Simulation summary

The (0001) surface of SnO2 (space group P3121) (10.4 Å film) was studied in DFT-r2SCAN (remark: doubtful: it includes the strain energy of another functional's geometry), where its surface formation energy equals 0.7 J/m^2. CuSiO3 (copper metasilicate) (space group No. 51) was studied in DFT (LDA) (remark: not the ground state), where its theoretical bandgap equals 0.8 eV. In the lab, CuSiO3 (dehydrated dioptase, R-3) shows a band gap of 3.52 eV (powder, 300 K, UV-VIS reflectance). Ag3BiIn2O6 (space group No. 12) was studied in DFT-PBE, where its cell volume per atom equals 17 Å³ per atom. Within DFT-r2SCAN, the V_N⁰ defect in ordered Zr0.5Ti0.5N (space group No. 156) (36 atoms/cell) is found to have a density of states N(E) averaged over approximately EF ± 0.4 eV of 0.326 states/eV per atom. The Tl_Pb defect (next to 6 Te) in MgPb2SeTe2 (space group No. 156) (substitution level 1/8) was studied in DFT-PBEsol, where its energy of substitution equals 0.5 eV. Hf3O8Si (space group No. 65) was studied in BLYP, where its cell volume per atom equals 12 Å³ per atom. Within MACE-MPA-0 (machine-learned potential), CGe3Pb2Si2 (space group No. 42) (remark: doubtful: the cell and its end members may not have kept one structure) is found to have a mixing energy relative to PbSiGe2 and PbSiC2 in the P-4m2 structure of 36.26 meV per atom. Within vdW-DF-cx, the (110) surface of NaI (sodium iodide) (space group No. 225) (thickness t = 9.1 Å) is found to have a surface formation energy of 0.3 J/m^2.